We ran r²SCAN + spin-orbit coupling on mobile holes (h⁺) in Nb₄AlC₃ MAX phase (remark: The undoped crystal's own electrons and holes change the coefficient by 10 μV/K or more up to 10²¹ per cm³ at 300 K, up to 10²¹ at 600 K and up to 10²¹ at 900 K, and the second set's often at heavier doping and lower temperature too. Those values, of which some even have their sign reversed, hang on the overlap, and on giving electrons and holes the same relaxation time. r2SCAN can close a real gap. HSE06 gives these bands no gap) and found that its S (900 K, doping 1e+18 cm⁻³) is -37 uV/K, its S (900 K, doping 1e+19 cm⁻³) is -37 uV/K, its S (900 K, doping 1e+20 cm⁻³) is -37 uV/K and its S (900 K, doping 1e+21 cm⁻³) is -37 uV/K.

When triclinic RuP₄ is calculated with r2SCAN, the frequency of the strongest IR mode is 288 1/cm, the IR intensity of the most intense mode is 464 km/mol, the total IR intensity is 1397 km/mol and the ωLO,max is 519 1/cm.

We ran r2SCAN on ZnRh2O4 [Fd-3m] (at 300 K) and found that its median free path of the heat carriers is 180 nm, its median vg of heat-carrying phonons is 3.2 km s⁻¹ and its median lifetime of heat-carrying phonons is 45 ps.

We ran r2SCAN on La4SiO8 [Pnma] and found that its vibrational free energy at 50 K is 61 meV atom⁻¹, its vibrational free energy at 100 K is 59 meV atom⁻¹, its vibrational free energy at 200 K is 48 meV atom⁻¹, its vibrational free energy at 298 K is 28 meV atom⁻¹, its vibrational free energy at 600 K is -68 meV atom⁻¹ and its vibrational free energy at 1000 K is -251 meV atom⁻¹.

When MoI₃ [P6₃/mcm] (at 600 kelvin) is calculated with r²SCAN+U+rVV10, the median speed of heat-carrying phonons along the highest-κ direction is 2.0 km s⁻¹ and the median phonon lifetime (heat-carrying modes, κ_max direction) is 5.1 ps.

We ran r2SCAN on BaGa₂Si₂O₈ [C2/c] and found that its frequency of the strongest IR mode is 912 1/cm, its IR intensity of the most intense mode is 1185 km/mol, its total IR intensity is 8186 km/mol and its ωLO,max is 1100 1/cm.

We ran r²SCAN + spin-orbit coupling on GeSb₂Se₄ [R-3m] (remark: The undoped crystal's own electrons and holes change the coefficient by 10 μV/K or more up to 10¹⁹ per cm³ at 600 K and up to 10¹⁹ at 900 K, and the second set's often at heavier doping and lower temperature too. Those values hang on the gap, and on giving electrons and holes the same relaxation time. r2SCAN usually makes a gap too narrow. HSE06 gives these bands a gap of 0.30 eV) and found that its undoped conductivity σ along lattice vector a divided by scattering time τ at 300 K is 0.016 ×10¹⁸ per Ω m s, its undoped conductivity σ along lattice vector a divided by scattering time τ at 600 K is 0.36 ×10¹⁸ per Ω m s, its undoped conductivity σ along lattice vector a divided by scattering time τ at 900 K is 1.6 ×10¹⁸ per Ω m s, its intrinsic c-axis conductivity normalised by the relaxation time τ at 300 K is 0.0061 ×10¹⁸ per Ω m s, its intrinsic c-axis conductivity normalised by the relaxation time τ at 600 K is 0.12 ×10¹⁸ per Ω m s and its intrinsic c-axis conductivity normalised by the relaxation time τ at 900 K is 0.61 ×10¹⁸ per Ω m s.

When electrons in the conduction band of Zn₃Al₂Se₆ [R3] is calculated with HSE06 + spin-orbit coupling, the S (300 K, doping 1e+18 cm⁻³) is -272 uV/K, the S (300 K, doping 1e+19 cm⁻³) is -105 uV/K and the S (300 K, doping 1e+20 cm⁻³) is -27 uV/K.

We ran HSE06 on Li₃CuO₃ [P4₂/mnm] and found that its ε_inf is 3.86, its optical index n is 1.96, its birefringence is 0.482, its normal-incidence reflectance below the band gap is 0.106 and its electronic contribution to the polarizability is 7.78 Å³ per formula unit.

We ran r2SCAN on Rh2O3 [Pbcn] (remark: without LO-TO splitting) and found that its maximum zone-center phonon frequency (no LO-TO splitting) is 662 1/cm.

When electrons in the conduction band of kukharenkoite-(La) (Ba₂La(CO₃)₃F) is calculated with r²SCAN + spin-orbit coupling (remark: The electrons are so heavy that they may hop rather than move in bands, which the calculation assumes), the maximum power factor per unit relaxation time (PF/τ) at 300 K is 0.65 ×10¹⁰ W/(m K² s), the maximum power factor per unit relaxation time (PF/τ) at 600 K is 0.45 ×10¹⁰ W/(m K² s) and the maximum power factor per unit relaxation time (PF/τ) at 900 K is 0.39 ×10¹⁰ W/(m K² s).

We ran r2SCAN on BiRuO₄ [Pc] and found that its highest lattice vibrational frequency is 711 1/cm, its maximum ωLO(Γ) is 709 1/cm, its mean vibrational frequency is 321 1/cm, its first-moment Debye temperature is 616 K, its largest gap in the vibrational density of states (VDOS) is 19 1/cm and its zero-point vibrational energy (ZPVE) is 59.7 meV atom⁻¹.

We ran r²SCAN+rVV10 on TlGaSe2 [I4/mcm] and found that its V/N is 25.8 A^3/atom. In the lab, it shows a volume of 26.01 Å³/atom (diffraction).

When 1T-HfS₂ [P-3m1] is calculated with r2SCAN, the hole Fröhlich mass is 1.2 m₀ and the electron Fröhlich mass is 0.82 m₀.

We ran r²SCAN+rVV10 on TiS₃ [P2₁/m] (at 300 kelvin) and found that its lattice thermal conductivity κL is 8.5 W/m·K, its lattice thermal conductivity without isotope scattering is 8.6 W/m·K, its κL at 100 nm grain size is 5.8 W/m·K, its lattice thermal diffusivity is 4.4 mm²/s, its constant-volume heat capacity is 1.93 MJ/(m³ K) and its specific-heat-weighted anharmonic phonon linewidth in percent of frequency is 2.4. Experiment gives TiS3 (P21/m) a thermal conductivity of 3.7 W/(m K) (polycrystal, 95% dense, 325 K, laser flash diffusivity).

When Zn₂SnGeAs₄ [I-4] is calculated with r2SCAN, the elastic stiffness constant C16 is -0.4 GPa.